Calculated properties

compound & space group & case & theory & remark & result & observed \\
\hline
trigonal CdHSbSr & P3m1 & - & DFT (LDA) & - & formation energy from the elements -0.6 eV per atom & - \\
CdCN2 & R-3m & +4.5% shear strain between [0001] and [11-20] & N12 & - & strain-induced change in total energy 1.427 meV/atom; shear stress τ 0.760 GPa & - \\
hexagonal CNiV & P-62m & using the TiNiC cell parameters & DFT-r2SCAN & - & magnetic moment 0.2 μ_B/atom & - \\
tetragonal GeMgNa$_2$Te$_4$ & I-4 & - & PBEsol0 & - & calculated VBM–CBM gap 2.4 eV & - \\
tetragonal Ga$_2$Pd$_3$ & I4/mmm & - & optB88-vdW & - & electronic density of states near the Fermi level (within about 0.2 eV) 0.343 states/eV per atom & - \\
rhombohedral CO$_2$ & R-3c & - & optB88-vdW & - & average volume per atom 14 Å3/atom & CO2 (Pa-3): volume = 14.82 Å³/atom (150 K, diffraction) \\
tetragonal CaCu$_2$O$_4$Si & I-42m & - & HLE16 & - & average high-frequency dielectric constant 3.323; polarization-averaged long-wavelength refractive index 1.823 & - \\
CsRb2P & Fm-3m & - & DFT-HSE06 & - & calculated VBM–CBM gap 1.5 eV & - \\
monoclinic O$_4$Sc$_3$Y$_5$ & C2 & - & DFT-HSE06 & - & average volume per atom 18 Å3/atom & - \\
trigonal OSn$_6$ & P-31m & - & DFT-PBEsol & - & electronic density of states near the Fermi level (within about 0.2 eV) 0.578 states/eV per atom; stiffness matrix element C11 53.09 GPa; stiffness matrix element C12 59.98 GPa; stiffness matrix element C13 57.91 GPa; stiffness matrix element C33 63.32 GPa; stiffness matrix element C44 -1.36 GPa & - \\
orthorhombic Hg$_3$S$_2$Te & Imm2 & - & DFT (LDA) & doubtful: it includes the strain energy of another functional's geometry & formation energy from the elements -0.2 eV per atom & - \\
ScIn3GaN5 & R3m & - & DFT-PBEsol & - & stiffness matrix element C13 88.49 GPa; stiffness matrix element C33 265.2 GPa; stiffness matrix element C44 42.21 GPa; Poisson's ratio from the Hill-averaged bulk and shear moduli 0.335; isotropic aggregate V$_P$ 5.952 km/s; transverse sound velocity v$_t$ of the polycrystalline aggregate 2.967 km/s & - \\
orthorhombic GeHfO$_4$ & Cmmm & +2% (001) biaxial strain & evGW0@r2SCAN & - & calculated smallest direct gap 3.799 eV & - \\
tetragonal BaP$_4$Pd$_2$ & I4/mmm & - & rSCAN & doubtful: it includes the strain energy of another functional's geometry & formation energy from the elements -0.8 eV per atom & - \\
monoclinic Cl$_2$PbSiSr$_2$ & C2/c & - & DFT-HSE06 & - & isotropic shear modulus μ (Hill approximation) 10.37 GPa; Young's modulus (Voigt–Reuss–Hill average) 27.24 GPa; highest zone-center phonon frequency of the computed cell 323.0 cm⁻¹; Poisson's ratio from the Hill-averaged bulk and shear moduli 0.313; isotropic aggregate V$_P$ 3.011 km/s; transverse sound velocity v$_t$ of the polycrystalline aggregate 1.572 km/s & - \\
orthorhombic CdMg$_2$Se$_3$ & Immm & - & optB86b-vdW & - & average volume per atom 21 Å3/atom & - \\
tetragonal BaO$_8$SrW$_2$ & I-4 & - & DFT (LDA) & doubtful & m$_e$* 1.88 m0 & - \\
wurtzite SZn & P6$_3$mc & sheared by +6.75% between the [1-100] and [0001] axes & DFT (LDA) & - & calculated VBM–CBM gap 2.1 eV & unstrained SZn (2H, P63mc): band gap = 3.91 eV (2 K, gap at Gamma) \\
cubic RhW$_3$ & Pm-3n & - & r2SCAN+SOC & - & electronic density of states near the Fermi level (within about 0.2 eV) 1.062 states/eV per atom & - \\
rhombohedral Ag$_3$As$_2$FrRb$_2$ & R-3m & - & DFT-PBEsol & - & wavenumber of the lowest-lying optical phonon at the Brillouin zone centre (negative if imaginary) 41.51 cm⁻¹ & - \\
monoclinic Al$_3$BNP$_3$ & Cm & at 2 GPa & DD-r2SCANH & - & calculated VBM–CBM gap 1.1 eV & - \\
orthorhombic AsO$_8$Sc$_2$Ta & Cmmm & - & N12 & doubtful: it includes the strain energy of another functional's geometry & formation energy from the elements -2.6 eV per atom & - \\
Mg2LaHgP3 & P63/mmc & - & PET-MAD-S 1.6 (machine-learned potential) & - & isotropic shear modulus μ (Hill approximation) 32.28 GPa; Young's modulus (Voigt–Reuss–Hill average) 82.02 GPa; stiffness matrix element C11 126.0 GPa; stiffness matrix element C12 45.04 GPa; stiffness matrix element C13 25.81 GPa; stiffness matrix element C33 98.39 GPa & - \\
orthorhombic InTe & Pnnm & - & DFT (LDA) & - & average volume per atom 28 Å3/atom & InTe (Fm-3m): volume = 29.22 Å³/atom (diffraction) \\